Computed values

| crystal | space group | case | theory | calculated E_g^dir [eV] | experiment |
|---|---|---|---|---|---|
| monoclinic Hf2Si2SO7 | Cm | - | PBE | 3.689 | - |
| hexagonal ordered W0.5Mo0.5Se2 | P-6m2 | ε_biax = +2.4% in the (0001) plane | PBE+D3(BJ) | 1.104 | unstrained W0.5Mo0.5Se2 (alloy, P63/mmc): smallest direct gap = 1.56 eV (optical absorption at room temperature) |